Simulation summary

With LDA (VWN), we obtain for LiYPo2 in R-3m a calculated band gap of 0.55 eV.
Calculations on Mn3AlTe6 in Pm (under an applied pressure of 4.5 GPa) with HSE yield a calculated band gap of 0.00 eV.
Calculations on ordered FeRh2In0.5Ga0.5 in P4/mmm with MGGAC yield a calculated band gap of 0.00 eV.
With evGW@r²SCAN, we obtain for CsBaI3 in Cmcm a calculated band gap of 6.58 eV.
Calculations on ordered Sn0.25Ge0.75Se0.75Te0.25 in Amm2 (-1% isotropic strain within the (100) plane) with r²SCAN0 yield a calculated band gap of 0.99 eV.
With HSE06@PBE, we obtain for In2AlN3 in P3m1 (+1.5% uniaxial strain along [0001], other dimensions held) a calculated band gap of 1.19 eV.
With DD-PBE0, we obtain for NaYIn2Br6 in R3 a calculated band gap of 4.74 eV.
With HSE, we obtain for MoPd2 in Cmcm a calculated band gap of 0.00 eV.
With revM06, we obtain for SrHOF in P6_3mc (+1.5% shear, axes [1-100] and [11-20]) a calculated band gap of 8.06 eV.
Calculations on ZnIn2GeAs4 in I-42m with LDA yield a calculated band gap of 0.00 eV.
Calculations on LaCoGe in P4/nmm (-2.25% biaxial strain in the (001) plane, other dimensions held) with r²SCAN (remark: doubtful: it relaxed to a cell whose proportions differ from the given one's by over 8%) yield a calculated band gap of 0.00 eV.
Calculations on Bi4S3 in R-3m with HSE06+D3(BJ) yield a calculated band gap of 0.00 eV.
Calculations on MnSn2O2Cl2 in C2/m (spins 120° spiral) with HSE yield a calculated band gap of 3.27 eV.
Calculations on TiAg2Al in Fm-3m with TM yield a calculated band gap of 0.00 eV.
With HSE, we obtain for KInO2 in R-3m (in the AgInO2 lattice) a calculated band gap of 2.22 eV.
With DD-RSH-CAM, we obtain for ordered CuZn0.5Cd0.5GaS3 in P1 (+2.4% isotropic strain within the (001) plane) a calculated band gap of 2.13 eV.
With r²SCAN, we obtain for Ti2Cu4Ni2B in I4/mmm (in the Ti2Rh4Ni2B lattice) a calculated band gap of 0.00 eV.
Calculations on CsTaAs2O8 in C2/m (-0.5% isotropic strain within the (010) plane) with r²SCAN yield a calculated band gap of 3.58 eV.
Calculations on LaInGeN2O2 in P3m1 with r²SCAN yield a calculated band gap of 1.18 eV.
With DD-r²SCANH, we obtain for CH4N2Se in P-421m (+3% biaxial strain in the (001) plane) a calculated band gap of 6.50 eV.
With r²SCAN, we obtain for EuGe2-type barium disilicide (uniaxial strain ∥ [1-100]: -3%) a calculated band gap of 0.00 eV. Experiment gives unstrained BaSi2 (phase not stated) a band gap of 1.3 eV (approximate value).
Calculations on GaS in R-3m (+2% biaxial strain in the (10-10) plane) with MN12-SX yield a calculated band gap of 2.59 eV. In experiments on GaS (3-layer polytype, R-3m), the band gap is 2.55 eV (film, room-temperature photoluminescence).
With r²SCAN, we obtain for Fe3Ir2Ni5 in P3m1 a calculated band gap of 0.00 eV.
With GGA-PBEsol, we obtain for InSbF6 in C2/m (+1.5% uniaxial strain along [100]) a calculated band gap of 2.76 eV.
With HSE, we obtain for In2Ga2BAs5 in C2 a calculated band gap of 0.65 eV.
With r²SCAN, we obtain for CaZrSeO6 in P312 (+1.6% biaxial (11-20) strain at constant perpendicular cell length) a calculated band gap of 2.46 eV.
Calculations on Au3VO4 in I-42m with GGA-PBEsol yield a calculated band gap of 0.00 eV.
With rSCAN, we obtain for lonsdaleite germanium (+1.5% isotropic strain within the (11-20) plane) a calculated band gap of 0.00 eV.
With HSE06+D3, we obtain for CdI2-type silicon disulfide in P-3m1 a calculated band gap of 2.27 eV.
Calculations on Sn2Se3 (tin sesquiselenide) in R-3m (in the Sn2Te3 lattice) with HSE yield a calculated band gap of 0.00 eV.
With GGA-PBEsol, we obtain for NaLi3PtO4 in P1 (ordered Cm structure with 54% unlike-atom pairs) a calculated band gap of 0.00 eV.
With r²SCAN0, we obtain for C22H14N2 in P2_1/c (under an applied pressure of 4 GPa) a calculated band gap of 3.44 eV.